Ta5Cr (space group C2/m), +2% uniaxial strain along [001]
functional: PET-OMat-S (machine-learned potential)
lowest Γ-point phonon frequency excluding acoustic modes (imaginary reported as negative): 88.53 cm⁻¹

VPd (space group Pmma)
functional: MACE-MPA-0 (machine-learned potential)
lowest Γ-point phonon frequency excluding acoustic modes (imaginary reported as negative): 66.70 cm⁻¹

Nb3Mo2 (space group I4/mmm)
functional: LDA
density of electronic states g(E) within roughly 0.2 eV on either side of the Fermi level: 0.708 states/eV per atom

Sn3SSe3Te2 (space group P3m1)
functional: rev-vdW-DF2
remark: without LO-TO splitting
top zone-centre optical mode: 259 cm⁻¹

BaAuSn (space group Imm2)
functional: rev-vdW-DF2
remark: doubtful: it includes the strain energy of another functional's geometry
heat of formation: -0.78 eV per atom

β-oxalic acid (C2H2O4), at 1 GPa
functional: r²SCAN+D3(BJ)
lattice parameter a: 5.245 Å
cell length b: 5.706 Å
c lattice constant: 5.236 Å
mass per unit volume: 2.144 g/cm³
average nearest-neighbor distance: 1.118 Å
minimum distance from O to its nearest neighbors: 1.013 Å
observed: C2H2O4 (P21/c): a = 5.317, b = 5.944, c = 5.399 Å (single crystal, 156 K, single-crystal X-ray diffraction, on the paper's own axes)

ordered MgBr0.5I1.5 (space group Pm), +3% uniaxial strain along [010]
functional: HSE06+BSE
refractive index at 589 nm including excitonic effects: 2.209

ordered In0.5Ga0.5SeI (space group Cm), +0.75% biaxial strain in the (010) plane
functional: HISS
theoretical minimum direct band gap: 2.445 eV